{"formula": "S₃Sb₂", "sg": "No. 11", "case": "fixed Sb₂Se₃ cell", "lab value": "unstrained S3Sb2 (orthorhombic, Pnma): band gap 1.72 eV (298 K, direct)", "xc": "HSE06 hybrid DFT", "calculated E_gap [eV]": 1.23}
{"formula": "AlBa₂NbO₆", "sg": "No. 225", "case": "uniaxial strain ε = +2.4% along [111]", "xc": "WC", "calculated E_gap [eV]": 2.91}
{"formula": "Pt₂RhSn₂", "sg": "No. 164", "case": "fixed RhPt₂Ga₂ cell", "xc": "HSE06 hybrid DFT", "calculated E_gap [eV]": 0.00}
{"formula": "Br₆InK₂Tl₃", "sg": "No. 5", "case": "biaxially strained by +0.5% in the (001) plane", "xc": "B3PW91", "calculated E_gap [eV]": 3.71}
{"formula": "W3MoSe8", "sg": "P-6m2", "case": "+2.4% biaxial strain in the (0001) plane, other dimensions held", "xc": "DFT-LDA", "calculated E_gap [eV]": 0.62}
{"formula": "Ga2AlAsN2", "sg": "P3m1", "xc": "AM05", "calculated E_gap [eV]": 0.00}
{"formula": "ordered BaS₀.₅Te₀.₅", "sg": "No. 123", "xc": "vdW-DF-C09", "calculated E_gap [eV]": 1.90}
{"formula": "FeGa₂O₄", "sg": "No. 164", "xc": "TASK", "calculated E_gap [eV]": 0.00}
{"formula": "ordered In₀.₂Ga₀.₈As₀.₄Sb₀.₆", "sg": "No. 44", "case": "+2% (001) biaxial strain, out-of-plane dimension fixed", "xc": "r2SCAN meta-GGA", "calculated E_gap [eV]": 0.00}
{"formula": "MgY4Se7", "sg": "Cm", "xc": "mBEEF", "calculated E_gap [eV]": 1.22}
{"formula": "Co₂FeMnN", "sg": "No. 123", "xc": "PBEsol+DMFT", "calculated E_gap [eV]": 0.00}
{"formula": "Pt₂S₅SeZr", "sg": "No. 156", "xc": "rVV10", "remark": "doubtful: the gap is so narrow that the bands may be crossed or inverted", "calculated E_gap [eV]": 0.03}
{"formula": "HfTaAsP", "sg": "P-6m2", "xc": "HSE06 hybrid DFT", "calculated E_gap [eV]": 0.00}
{"formula": "InLaLi₂O₄", "sg": "No. 121", "xc": "HSEsol", "calculated E_gap [eV]": 4.73}
{"formula": "KLiO", "sg": "No. 216", "xc": "HISS", "calculated E_gap [eV]": 4.57}
{"formula": "ordered Sc₀.₅In₀.₂₅Al₀.₂₅N", "sg": "No. 12", "case": "-2.4% [100] uniaxial strain, lateral dimensions fixed", "xc": "B1WC", "calculated E_gap [eV]": 2.68}
{"formula": "AgAu₂Sn", "sg": "No. 119", "xc": "DFT-LDA", "calculated E_gap [eV]": 0.00}
{"formula": "S₂Sr", "sg": "No. 71", "lab value": "S2Sr (C2/c): band gap 2.47 eV (nanostructure, diffuse reflectance)", "xc": "r2SCAN meta-GGA", "calculated E_gap [eV]": 0.94}
{"formula": "ordered Mo₀.₃₇₅W₀.₆₂₅", "sg": "No. 25", "case": "fixed Nb₃W₅ cell", "xc": "GGA-PBEsol", "calculated E_gap [eV]": 0.00}
{"formula": "CuSe₃SrY", "sg": "No. 63", "xc": "HSE06 hybrid DFT", "calculated E_gap [eV]": 1.95}
{"formula": "Na2GaAlO4", "sg": "I-4", "xc": "r²SCAN0", "calculated E_gap [eV]": 6.38}
{"formula": "Bi₄Sc₇Zr", "sg": "No. 121", "case": "fixed ZrSc₇Sb₄ cell", "xc": "SOGGA", "calculated E_gap [eV]": 0.00}
{"formula": "BaCuSn₃", "sg": "No. 107", "case": "biaxially strained by +0.5% in the (100) plane", "xc": "GGA-PBEsol", "calculated E_gap [eV]": 0.00}
{"formula": "Cu₂RhTi", "sg": "No. 139", "xc": "DFT-LDA", "calculated E_gap [eV]": 0.00}